First-principles data

With r2SCAN, we obtain for Pt₁₁HfB₃ in P6̄m2, No. 187 a computed band gap of 0.00 eV.
Calculations on Zn₂NiB₂F₁₄ in R3̄, No. 148 with HSE06 yield a computed band gap of 3.30 eV.
Calculations on CdMg₂TeSe₂ in Imm2, No. 44 with HSE06 yield a computed band gap of 2.33 eV.
Calculations on PbS2 in I4/mcm with HSE06 yield a computed band gap of 0.45 eV.
With HSE06, we obtain for CdK₂GeO₄ in I4̄2m, No. 121 a computed band gap of 3.44 eV.
With HSE06, we obtain for TiAlYCaO₆ in P1̄, No. 2 a computed band gap of 4.97 eV.
Calculations on CaCdF4 in P-3m1 with HSE06 yield a computed band gap of 5.77 eV.
With HSE06, we obtain for GaBa₃Te₄Cl in I4/mcm, No. 140 a computed band gap of 2.15 eV.
Calculations on Zr₂Sb₂O₇ in C2/c, No. 15 with HSE06 yield a computed band gap of 3.02 eV.
With r2SCAN+U, we obtain for Ni8Cr2O11 in P-1 a computed band gap of 3.01 eV.
With HSE06, we obtain for MoZnN₂ in R3m, No. 160 a computed band gap of 1.12 eV.
Calculations on AuBiO₂ in Pnma, No. 62 with r2SCAN yield a computed band gap of 1.29 eV.
Calculations on Mg₇Na₂ in P3̄m1, No. 164 with r2SCAN+rVV10 yield a computed band gap of 0.00 eV.
Calculations on ZnCd₂Se₃ in Cc, No. 9 with an optimally tuned hybrid with spin-orbit coupling yield a computed band gap of 2.07 eV. Experiment gives ZnCd2Se3 (alloy, P63mc) a band gap of 1.99 eV (295 K, photoluminescence).
With HSE06, we obtain for Sr5Bi2Te2 in Cmcm a computed band gap of 1.14 eV.
With HSE06, we obtain for WBa₆H₆O₆ in R3̄, No. 148 a computed band gap of 3.15 eV.
With HSE06, we obtain for In₂BeMg₃Li₂Te₈ in P4̄, No. 81 a computed band gap of 2.62 eV.
With HSE06, we obtain for SrSb(HTeO6)(OH)F in P21/c a computed band gap of 4.29 eV.
Calculations on Sr₃Rb₂Cl₈ in C2/m, No. 12 with HSE06 yield a computed band gap of 6.58 eV.
Calculations on BaCrF6 in R-3m with HSE06 yield a computed band gap of 3.10 eV.
With HSE06, we obtain for tavorite iron(III) sulfate fluoride in C2/c, No. 15 a computed band gap of 3.83 eV.
Calculations on AuCs₃I₂ in Amm2, No. 38 with HSE06 yield a computed band gap of 2.89 eV.
With r2SCAN+rVV10, we obtain for Ba2PdH4 in P1 a computed band gap of 1.50 eV.
Calculations on Zn3MoN4 in Pmn21 with HSE06 yield a computed band gap of 3.40 eV.
With HSE06, we obtain for gadolinium orthoaluminate perovskite a computed band gap of 6.83 eV. When GdAlO3 (Pnma) is measured, the optical gap is 7.08 eV (host exciton energy).
Calculations on Cr3B4 in Immm with r2SCAN yield a computed band gap of 0.00 eV. When Cr3B4 (Immm) is measured, the band gap is 0 eV (metallic, no gap).
Calculations on Ga₂₃Ge₂As₁₁P₁₂ in P3m1, No. 156 (no spin) with HSE06 yield a computed band gap of 0.25 eV.
With HSE06, we obtain for fergusonite LaNbO4 in C2/c a computed band gap of 5.36 eV. Experimentally, it has a band gap of 4.35 eV (monoclinic fergusonite, powder, UV-vis diffuse reflectance).
Calculations on ordered CoAs₀.₂₅P₀.₇₅ in P2₁/m, No. 11 with HSE06 yield a computed band gap of 0.00 eV.
With r2SCAN, we obtain for Y₄Pb₃F₁₈ in P4̄2₁c, No. 114 a computed band gap of 5.74 eV.
Calculations on BeCoAlO4 in P4122 with HSE06 yield a computed band gap of 4.61 eV.
With HSE06, we obtain for AcTh2NbO8 in I-42m a computed band gap of 5.20 eV.